When La2O3 in R32, No. 155 is calculated with r²SCAN, the volume is 17.9 Å³/atom. Experiment gives La2O3 (Ia-3) a volume of 18.62 Å³/atom (diffraction).